When Ti5NbC3N3 (No. 156) (-2% axial strain in the [1-100] direction) is calculated with DFT-PBE, the cell length a is 3.006 Å, the lattice constant c is 15.10 Å, the density ρ is 5.697 g/cm^3, the mean nearest-neighbor separation is 2.127 Å, the shortest Ti–X distance (X in the first shell) is 2.109 Å and the longest Ti–neighbour distance in the first coordination sphere is 2.168 Å.

When SiSn (P63mc) is calculated with hybrid DFT (HSE06), the calculated E_g^dir is 0.693 eV.

We ran DFT-PBEsol on silver zinc hydride (AgZnH2) (No. 123) and found that its lowest optical phonon frequency at Γ (imaginary shown as negative) is -643.7 cm-1.

When ZrGeSi2Se8 (No. 82) is calculated with MACE-MPA-0 (machine-learned potential), the volume is 23.5 Å^3/atom.

We ran PBE+D3(BJ) on Bi2Te2Se (R3m) and found that its electron effective mass is 0.10 m_e.

When yttrium aluminum oxide (Y5Al3O12) (No. 2) (at the lattice parameters of Al3In5O12) is calculated with PBE0@PBE, the calculated E_g^dir is 8.061 eV.

We ran HSE03 on ScI3O9 (No. 173) and found that its calculated E_gap is 4.43 eV. Experiment gives it a band gap of 4.52 eV (UV-vis-NIR optical absorption edge).

When bismuth nickel oxide (BiNiO3) (No. 161) (under biaxial strain of -0.8% in the (0001) plane) is calculated with MACE-MPA-0 (machine-learned potential) (remark: doubtful: it relaxed to a cell whose proportions differ from the given one's by over 8%), the strain energy is 1.344 meV atom⁻¹ and the average in-plane stress (tensile positive) is -2.060 GPa.

We ran DFT (r2SCAN) on Ag2CrGeO5 (No. 129) and found that its maximum local spin moment is 2.450 μB.

When Hf2SC (P63/mmc) (on the lattice of Nb2SC) is calculated with DFT-PBEsol, the mean nearest-neighbor separation is 2.304 Å and the mean distance d_avg of the 3 nearest atoms from the Hf site is 2.225 Å.

We ran PET-OMat-S (machine-learned potential) on intermetallic CoCuAl (No. 216) and found that its lowest optical phonon frequency at Γ (imaginary shown as negative) is 209.3 cm-1.

We ran DFT (r2SCAN) on NiAs-type SnCu and found that its volume is 18.6 Å^3/atom. Experimentally, it has a volume of 19.33 Å³/atom (diffraction).

When tantalum cobalt phosphide (Ta4Co7P6) (No. 229) is calculated with DFT-PBE, the net magnetization is 0.22 μ_B/atom.

We ran DFT-PBEsol on Ga2NP (No. 8) (+2% axial strain in the [100] direction) and found that its calculated E_gap is 0.00 eV.

When cadmium aluminum indium selenide (Cd2Al3InSe8) (No. 5) is calculated with DFT-PBEsol, the volume is 25.9 Å^3/atom.

We ran DFT-PBE on CaZrO2Se (No. 123) and found that its polycrystalline shear modulus in the Voigt-Reuss-Hill approximation is 57.09 GPa, its Young's modulus E in the Hill approximation is 144.2 GPa, its stiffness matrix element C11 is 295.7 GPa, its stiffness matrix element C12 is 74.96 GPa and its stiffness matrix element C13 is 26.91 GPa.

We ran GFN1-xTB (tight binding) on Pd (Fm-3m) (-2% biaxial strain in the (001) plane) and found that its strain energy is -0.207 meV atom⁻¹ and its average in-plane stress (tensile positive) is -0.635 GPa.

We ran DFT (r2SCAN) on potassium silver chromium fluoride (KAgCrF6) (No. 74) and found that its net magnetization is 0.22 μ_B/atom.

We ran DFT (r2SCAN) on Nb5MoC3N3 (No. 156) (under biaxial strain of -1.5% in the (0001) plane) and found that its lattice strain perpendicular to the (0001) planes is 0.817 %.

We ran DFT-PBE on W3MoSe5Te3 (No. 6) (under +1.8% shear between [010] and [001]) (remark: doubtful) and found that its orientationally averaged effective hole mass (harmonic average) is 0.622 m_e.

We ran DFT-PBEsol on rock salt CaSe (No. 225) (under +2.25% shear between [001] and [110]) and found that its mean nearest-neighbor separation is 2.938 Å, its shortest Ca–X distance (X in the first shell) is 2.938 Å and its longest Ca–neighbour distance in the first coordination sphere is 2.938 Å.

We ran DFT (r2SCAN) on monoclinic Nb6C5 (C2/m) (+2.4% biaxial strain in the (001) plane) and found that its DOS within ~0.4 eV of E_F is 0.342 states/eV per atom.

When titanium niobium oxide (Ti5NbO10) (No. 38) is calculated with MACE-MPA-0 (machine-learned potential), the volume is 12.0 Å^3/atom.

When tungsten palladium germanide (WPdGe) (No. 189) is calculated with DFT-PBE, the volume is 15.4 Å^3/atom.

We ran DFT (LDA) on Ti2CN (No. 123) (at 8 gigapascals) and found that its DOS within ~0.2 eV of E_F is 0.301 states/eV per atom and its average Fermi velocity is 6.161 10⁵ m/s.

We ran rSCAN on rock salt InN (+0.8% axial strain in the [001] direction) and found that its strain energy is -0.248 meV atom⁻¹ and its uniaxial tensile stress (negative in compression) is 1.176 GPa.

We ran DFT-PBEsol on tin cadmium telluride (SnCdTe2) (No. 166) (under +3.38% shear between [0001] and [11-20]) and found that its mean nearest-neighbor separation is 2.998 Å, its shortest Sn–X distance (X in the first shell) is 3.090 Å and its longest Sn–neighbour distance in the first coordination sphere is 3.147 Å.

We ran revPBE on δ′-NbN (No. 194) (remark: doubtful: it includes the strain energy of another functional's geometry) and found that its energy per atom referenced to the WC-type structure is 24.53 meV atom⁻¹.

When AlTaO4 (Cmmm) (+2% biaxial strain in the (100) plane, other dimensions held) is calculated with PET-OMAD-S (machine-learned potential), the strain energy is 14.60 meV atom⁻¹ and the average in-plane stress (tensile positive) is 10.78 GPa.

We ran PBE+D3(BJ) on potassium sodium gold oxide (KNa2AuO2) (No. 107) (remark: doubtful) and found that its orientationally averaged effective hole mass (harmonic average) is 2.064 m_e.

We ran MS2 on Sc2Se2Te (R3m) (remark: doubtful: it includes the strain energy of another functional's geometry) and found that its formation energy from the elements is -1.57 eV per atom.

When intermetallic FeNi2 (No. 139) is calculated with AM05, the net magnetization is 1.25 μ_B/atom. In the lab, FeNi2 (alloy, Fm-3m) shows a saturation moment per atom of 1.444 μB (2 K, SQUID).